Task: estimate the PET-OMat-S (machine-learned potential) result for Ca3CoC4 (No. 12) (+1% biaxial strain in the (100) plane, other dimensions held) (remark: doubtful: it relaxed to a cell whose proportions differ from the given one's by over 8%).
Answer: energy relative to the unstrained cell 1.368 meV/atom and mean in-plane stress, positive in tension 1.358 GPa

Q: What does PET-OMat-S (machine-learned potential) give for CaAs2N4 (No. 9)?
A: The elastic Debye temperature is 421.4 K.

Task: estimate the PBEsol+SOC result for CsRb2LuI6 (R3) (remark: doubtful: it includes the strain energy of another functional's geometry).
Answer: formation energy -1.59 eV per atom

Q: What does r2SCAN meta-GGA give for CuIn (No. 194) (-1.5% uniaxial strain along [1-100])?
A: The density of states within about 0.2 eV of the Fermi level is 0.425 states/eV per atom, the mean Fermi velocity is 10.42 10⁵ m/s, the energy relative to the unstrained cell is 0.683 meV/atom and the uniaxial stress, positive in tension is -0.625 GPa.

Task: estimate the GW (G0W0@HSE06) result for Hg2Be2SSe3 (No. 156).
Answer: theoretical smallest direct gap 1.106 eV

In the lab, BiSI (Pnma) shows a highest zone-centre phonon of 284 cm⁻¹ (film, Raman).
Q: What does rVV10 give for BiSI (No. 12) (remark: without LO-TO splitting)?
A: The highest zone-center phonon frequency is 262 cm⁻¹.

Experiment gives ZrO2 (phase not stated) an electronic permittivity of 4.8 (refractive index squared) and a refractive index of 2.1 (at 633 nm).
Q: What does DFT (PBEsol) give for ZrO2 (No. 12)?
A: The lowest optical phonon at the zone centre (negative if imaginary) is 95.42 cm⁻¹, the mean electronic relative permittivity is 4.344 and the long-wavelength refractive index (mean over directions) is 2.084.

Q: What does r²SCAN+D3(BJ) give for Sr2STe (No. 123)?
A: The theoretical smallest direct gap is 2.384 eV.

Q: What does r2SCAN meta-GGA give for Cu2Ag (No. 227)?
A: The density is 9.602 g/cm³, the mean distance to the nearest neighbour is 2.571 Å, the lattice constant a is 6.876 Å and the mean distance from the Ag site to its 16 nearest neighbours is 2.882 Å.

Q: What does r2SCAN meta-GGA give for PtNiCuAl3 (No. 156)?
A: The lattice constant a is 4.187 Å, the lattice constant c is 5.155 Å, the density is 8.451 g/cm³, the mean distance to the nearest neighbour is 2.518 Å, the shortest distance from Pt to its first shell of neighbours is 2.555 Å and the longest distance from Pt to its first shell of neighbours is 2.600 Å.

Task: estimate the r²SCAN+rVV10 result for Ca2Co4B4ON (No. 65) (-2.4% uniaxial strain along [100]).
Answer: volume 10.0 Å³ per atom

Task: estimate the DFT (PBEsol) result for Ga2ZnGeO6 (No. 146).
Answer: mean electron effective mass 0.22 electron masses

Task: estimate the DFT (PBEsol) result for Hf2GeTiO8 (No. 65).
Answer: lowest optical phonon at the zone centre (negative if imaginary) -71.86 cm⁻¹

Q: What does HSE06 hybrid DFT give for RbLiCl2 (No. 63)?
A: The volume is 27.3 Å³ per atom.

Task: estimate the HSE12s result for CoCuTi2 (Imm2) (remark: doubtful: it relaxed to a cell whose proportions differ from the given one's by over 8%).
Answer: density of states within about 0.2 eV of the Fermi level 0.316 states/eV per atom and mean Fermi velocity 2.142 10⁵ m/s

Q: What does DD-r²SCANH give for CdTa2O6 (No. 12)?
A: The theoretical band gap is 6.42 eV.